fluoborite (Mg3(BO3)F3): theory against experiment

Volume. Calculations give 10.78 Å³/atom with PBE, 10.29 Å³/atom with r²SCAN+rVV10 and 10.37 Å³/atom with r2SCAN. Measurements give 10.41 Å³/atom (diffraction).

Density. Calculations give 2.91 g/cm³ with PBE, 3.02 g/cm³ with r2SCAN and 3.05 g/cm³ with r²SCAN+rVV10. Experiment gives 2.96 g/cm³ (nocerine) and 2.98 g/cm³ (fluoborite, natural mineral).